{"formula": "orthorhombic Cu2O", "sg": "#74", "case": "(010) biaxial strain, ε = +1%", "expt.": "unstrained Cu2O (Pn-3m): density = 6.1 g/cm³", "xc": "r²SCAN", "unit-cell parameter a [angstrom]": 6.685, "unit cell dimension b [angstrom]": 7.457, "lattice constant c [angstrom]": 3.183, "D_calc [g/cm^3]": 5.990, "mean nearest-neighbour distance [angstrom]": 1.861, "minimum first-shell distance around O [angstrom]": 1.859}
{"formula": "double perovskite Sr2YTaO6", "case": "pressure: 8 GPa", "xc": "r²SCAN", "unit-cell parameter a [angstrom]": 5.726, "unit cell dimension b [angstrom]": 5.795, "lattice constant c [angstrom]": 9.926, "D_calc [g/cm^3]": 6.666, "mean nearest-neighbour distance [angstrom]": 2.100, "minimum first-shell distance around Sr [angstrom]": 2.460}
{"formula": "orthorhombic NiPt3Te4", "sg": "#69", "case": "(001) biaxial strain, ε = +3%", "xc": "r²SCAN", "unit-cell parameter a [angstrom]": 7.988, "unit cell dimension b [angstrom]": 8.147, "lattice constant c [angstrom]": 13.13, "D_calc [g/cm^3]": 8.976, "mean nearest-neighbour distance [angstrom]": 2.565, "minimum first-shell distance around Ni [angstrom]": 2.530}
{"formula": "tetragonal Li2MoTe4", "sg": "#121", "case": "pressure: 4 GPa", "xc": "r2SCAN+rVV10", "unit-cell parameter a [angstrom]": 6.040, "lattice constant c [angstrom]": 10.41, "D_calc [g/cm^3]": 5.426, "mean nearest-neighbour distance [angstrom]": 2.559, "minimum first-shell distance around Mo [angstrom]": 2.530, "longest Mo bond length in the first coordination shell [angstrom]": 2.530}
{"formula": "rhombohedral MgCd6S7", "sg": "#160", "case": "(0001) biaxial strain, ε = +0.75%", "xc": "HSE06", "unit-cell parameter a [angstrom]": 4.178, "lattice constant c [angstrom]": 70.36, "D_calc [g/cm^3]": 4.325, "mean nearest-neighbour distance [angstrom]": 2.533, "minimum first-shell distance around Cd [angstrom]": 2.550, "longest Cd bond length in the first coordination shell [angstrom]": 2.559}
{"formula": "tetragonal HfS", "sg": "#109", "xc": "r²SCAN", "unit-cell parameter a [angstrom]": 3.392, "lattice constant c [angstrom]": 11.83, "D_calc [g/cm^3]": 10.28, "mean nearest-neighbour distance [angstrom]": 2.593}
{"formula": "CuCl2", "case": "atomically thin sheet, uniaxial strain of -1.2% in the sheet plane, transverse to the shortest primitive vector", "xc": "r²SCAN", "unit-cell parameter a [angstrom]": 3.307, "unit cell dimension b [angstrom]": 6.811, "mean nearest-neighbour distance [angstrom]": 2.280, "thickness between the outermost atoms [angstrom]": 2.729, "minimum first-shell distance around Cl [angstrom]": 2.280, "longest Cl bond length in the first coordination shell [angstrom]": 2.280}
{"formula": "trigonal TaSiGe", "sg": "#151", "case": "uniaxial [0001] strain of -1.6%", "xc": "r²SCAN", "unit-cell parameter a [angstrom]": 4.890, "lattice constant c [angstrom]": 6.543, "D_calc [g/cm^3]": 10.36, "mean nearest-neighbour distance [angstrom]": 2.583, "minimum first-shell distance around Ge [angstrom]": 2.571, "longest Ge bond length in the first coordination shell [angstrom]": 2.891}
{"formula": "Cu2CdGeS2Te2", "sg": "Fmm2", "case": "+1.5% uniaxial strain along [001]", "xc": "HSE06", "unit-cell parameter a [angstrom]": 8.176, "unit cell dimension b [angstrom]": 8.327, "lattice constant c [angstrom]": 11.46, "D_calc [g/cm^3]": 5.376, "mean nearest-neighbour distance [angstrom]": 2.418, "minimum first-shell distance around Cd [angstrom]": 2.634}
{"formula": "trigonal PdNi2", "sg": "#164", "case": "(0001) biaxial strain, ε = +1.5%", "xc": "PBEsol", "unit-cell parameter a [angstrom]": 2.637, "lattice constant c [angstrom]": 6.091, "D_calc [g/cm^3]": 10.13, "mean nearest-neighbour distance [angstrom]": 2.475, "minimum first-shell distance around Ni [angstrom]": 2.411, "longest Ni bond length in the first coordination shell [angstrom]": 2.637}
{"formula": "trigonal ordered HfPtS1.5Se2.5", "sg": "#156", "case": "uniaxial [1-100] strain of +2%", "xc": "HSE06+D3", "unit-cell parameter a [angstrom]": 3.710, "lattice constant c [angstrom]": 23.21, "D_calc [g/cm^3]": 7.525, "mean nearest-neighbour distance [angstrom]": 2.517, "minimum first-shell distance around S [angstrom]": 2.415, "longest S bond length in the first coordination shell [angstrom]": 2.545}
{"formula": "zircon-type LuVO4", "case": "(001) biaxial strain, ε = -1.5%", "expt.": "LuVO4 (zircon-type, I41/amd): density = 6.266 g/cm³ (single crystal, 296 K, X-ray density, single-crystal X-ray diffraction); unstrained LuVO4 (I41/amd): a = 7.027, c = 6.231 Å (295 K, powder XRD)", "xc": "HSE06", "unit-cell parameter a [angstrom]": 6.947, "lattice constant c [angstrom]": 6.282, "D_calc [g/cm^3]": 6.351, "mean nearest-neighbour distance [angstrom]": 1.783, "minimum first-shell distance around O [angstrom]": 1.694, "longest O bond length in the first coordination shell [angstrom]": 1.694}
{"formula": "HfZrO4", "sg": "I41/a", "case": "+1% biaxial strain in the (001) plane", "xc": "PBEsol", "unit-cell parameter a [angstrom]": 5.099, "lattice constant c [angstrom]": 10.27, "D_calc [g/cm^3]": 8.305, "mean nearest-neighbour distance [angstrom]": 2.069, "lattice strain Δd/d_0 of the (001) planes [%]": -0.394}
{"formula": "hexagonal YNi4B", "sg": "#191", "case": "pressure: 5 GPa", "xc": "r²SCAN", "unit-cell parameter a [angstrom]": 4.902, "lattice constant c [angstrom]": 6.827, "D_calc [g/cm^3]": 7.819, "mean nearest-neighbour distance [angstrom]": 2.219, "minimum first-shell distance around B [angstrom]": 2.012, "longest B bond length in the first coordination shell [angstrom]": 2.012}
{"formula": "Hg6ZnCd5Se4Te8", "sg": "Fmm2", "xc": "r²SCAN", "unit-cell parameter a [angstrom]": 9.066, "unit cell dimension b [angstrom]": 9.083, "lattice constant c [angstrom]": 38.01, "D_calc [g/cm^3]": 6.721, "mean nearest-neighbour distance [angstrom]": 2.732, "minimum first-shell distance around Hg [angstrom]": 2.707}
{"formula": "tetragonal ordered PtS0.5Se0.5", "sg": "#115", "xc": "r²SCAN", "unit-cell parameter a [angstrom]": 3.581, "lattice constant c [angstrom]": 6.279, "D_calc [g/cm^3]": 10.34, "mean nearest-neighbour distance [angstrom]": 2.361}
{"formula": "weberite-type Ag2Te2O7", "expt.": "a = 7.266, b = 10.143, c = 7.602 Å (on the paper's own axes)", "xc": "r²SCAN", "unit-cell parameter a [angstrom]": 7.291, "unit cell dimension b [angstrom]": 10.22, "lattice constant c [angstrom]": 7.568, "D_calc [g/cm^3]": 6.867, "mean nearest-neighbour distance [angstrom]": 1.992, "minimum first-shell distance around Ag [angstrom]": 2.301}
{"formula": "triclinic C14H12N2O4", "sg": "#2", "case": "(001) biaxial strain, ε = +0.8%", "expt.": "C14H12N2O4 (P-1): a = 3.804, b = 8.874, c = 9.876 Å (single crystal, 150 K, single-crystal diffraction, on the paper's own axes)", "xc": "HSE06+D3", "unit-cell parameter a [angstrom]": 3.874, "unit cell dimension b [angstrom]": 8.923, "lattice constant c [angstrom]": 9.543, "D_calc [g/cm^3]": 1.488, "mean nearest-neighbour distance [angstrom]": 1.131, "minimum first-shell distance around O [angstrom]": 1.050}
{"formula": "tetragonal In2CS", "sg": "#122", "case": "uniaxial [110] strain of +1.5%", "xc": "HSE06", "unit-cell parameter a [angstrom]": 5.591, "lattice constant c [angstrom]": 10.61, "D_calc [g/cm^3]": 5.482, "mean nearest-neighbour distance [angstrom]": 2.284, "minimum first-shell distance around In [angstrom]": 2.171, "longest In bond length in the first coordination shell [angstrom]": 2.175}
{"formula": "monoclinic PbGe3O8", "sg": "#12", "case": "uniaxial [010] strain of +0.8%", "xc": "r²SCAN", "unit-cell parameter a [angstrom]": 8.969, "unit cell dimension b [angstrom]": 6.096, "lattice constant c [angstrom]": 4.578, "D_calc [g/cm^3]": 7.341, "mean nearest-neighbour distance [angstrom]": 1.916, "minimum first-shell distance around Pb [angstrom]": 2.123}
{"formula": "monoclinic Sr2MnO3", "sg": "#15", "case": "(001) biaxial strain, ε = -1%", "xc": "r²SCAN", "remark": "not the ground state", "unit-cell parameter a [angstrom]": 5.591, "unit cell dimension b [angstrom]": 10.98, "lattice constant c [angstrom]": 12.12, "D_calc [g/cm^3]": 4.980, "mean nearest-neighbour distance [angstrom]": 2.151, "minimum first-shell distance around Sr [angstrom]": 2.439}
{"formula": "hexagonal URuGa", "sg": "#189", "case": "uniaxial [0001] strain of +2.25%", "expt.": "unstrained URuGa (Fe2P type, P-62m): a = 7.076 Å", "xc": "PBEsol", "unit-cell parameter a [angstrom]": 6.615, "lattice constant c [angstrom]": 4.155, "D_calc [g/cm^3]": 12.94, "mean nearest-neighbour distance [angstrom]": 2.668, "minimum first-shell distance around Ga [angstrom]": 2.593, "longest Ga bond length in the first coordination shell [angstrom]": 3.209}
{"formula": "rhombohedral Hf3Te4", "sg": "#166", "xc": "rev-vdW-DF2", "remark": "doubtful", "unit-cell parameter a [angstrom]": 3.787, "lattice constant c [angstrom]": 44.58}
{"formula": "MoB", "sg": "I41/amd", "expt.": "a = 3.11, c = 16.95 Å (tetragonal), density = 8.77 g/cm³ (tetragonal, X-ray density)", "xc": "r²SCAN", "unit-cell parameter a [angstrom]": 3.115, "lattice constant c [angstrom]": 16.97, "D_calc [g/cm^3]": 8.613, "mean nearest-neighbour distance [angstrom]": 2.089, "minimum first-shell distance around B [angstrom]": 1.865, "longest B bond length in the first coordination shell [angstrom]": 1.865}
{"formula": "rhombohedral GeSb6S10", "sg": "#166", "case": "pressure: 1.5 GPa", "xc": "r2SCAN+rVV10", "unit-cell parameter a [angstrom]": 3.852, "lattice constant c [angstrom]": 90.91, "D_calc [g/cm^3]": 4.791, "mean nearest-neighbour distance [angstrom]": 2.679, "minimum first-shell distance around Ge [angstrom]": 2.686, "longest Ge bond length in the first coordination shell [angstrom]": 2.686}
{"formula": "orthorhombic NbW5Mo", "sg": "#42", "xc": "r²SCAN", "unit-cell parameter a [angstrom]": 3.178, "unit cell dimension b [angstrom]": 4.498, "lattice constant c [angstrom]": 31.57, "D_calc [g/cm^3]": 16.31, "mean nearest-neighbour distance [angstrom]": 2.735, "minimum first-shell distance around W [angstrom]": 2.729}
{"formula": "hexagonal N", "sg": "#194", "case": "(0001) biaxial strain, ε = +1%", "expt.": "unstrained N2 (β, hexagonal close-packed, P63/mmc): a = 4.042, c = 6.601 Å; unstrained N2 (β, hexagonal, P63/mmc): density = 0.995 g/cm³ (X-ray)", "xc": "HSE06+D3", "unit-cell parameter a [angstrom]": 3.703, "D_calc [g/cm^3]": 1.061, "mean nearest-neighbour distance [angstrom]": 1.102, "minimum first-shell distance around N [angstrom]": 1.102, "longest N bond length in the first coordination shell [angstrom]": 1.102}
{"formula": "monoclinic ordered CdAl1.5Ga0.5Te4", "sg": "#5", "xc": "HSE06", "unit-cell parameter a [angstrom]": 8.818, "unit cell dimension b [angstrom]": 11.86, "lattice constant c [angstrom]": 8.817, "D_calc [g/cm^3]": 5.027, "mean nearest-neighbour distance [angstrom]": 2.662, "angle between the a and c axes of the conventional cell [deg]": 90.00}
{"formula": "tetragonal MnAl3", "sg": "#136", "expt.": "MnAl3 (phase not stated): density = 3.896 g/cm³ (X-ray)", "xc": "PBEsol", "unit-cell parameter a [angstrom]": 6.199, "lattice constant c [angstrom]": 6.611, "D_calc [g/cm^3]": 3.553, "mean nearest-neighbour distance [angstrom]": 2.407, "minimum first-shell distance around Mn [angstrom]": 2.401, "longest Mn bond length in the first coordination shell [angstrom]": 2.486}
{"formula": "rhombohedral Pb4SnSe2Te3", "sg": "#166", "xc": "r²SCAN", "unit-cell parameter a [angstrom]": 4.498, "lattice constant c [angstrom]": 55.05, "D_calc [g/cm^3]": 7.686, "mean nearest-neighbour distance [angstrom]": 3.163}
{"formula": "MnCo5Ga4", "sg": "P4/mmm", "xc": "PBEsol", "unit-cell parameter a [angstrom]": 2.844, "lattice constant c [angstrom]": 14.11, "D_calc [g/cm^3]": 9.151, "mean nearest-neighbour distance [angstrom]": 2.448}
{"formula": "rhombohedral GeSi8C", "sg": "#160", "xc": "r²SCAN", "unit-cell parameter a [angstrom]": 3.728, "lattice constant c [angstrom]": 45.84, "D_calc [g/cm^3]": 2.793, "mean nearest-neighbour distance [angstrom]": 2.220, "minimum first-shell distance around C [angstrom]": 1.902, "longest C bond length in the first coordination shell [angstrom]": 1.902}